Calculations on cubic PbCsBr3 [Pm-3m] with TPSS yield a cell volume per atom of 43.6 A^3/atom. As measured, PbCsBr3 (Pm-3m) has a volume of 40.45 Å³/atom (diffraction).
With CHGNet 0.3.0 (machine-learned potential), we obtain for Ba2TaIrO6 [P4/mmm] (+4.5% biaxial strain in the (001) plane) a cell volume per atom of 14.9 A^3/atom.
Calculations on CrMnO4 [Cmmm] with SevenNet-l3i5 (machine-learned potential) yield a cell volume per atom of 9.9 A^3/atom. Measurements on CrMnO4 (Cmcm) find a volume of 12.84 Å³/atom (298 K, diffraction).
With SevenNet-0 (machine-learned potential), we obtain for ZnMg5O6 [P-3m1] a cell volume per atom of 9.7 A^3/atom.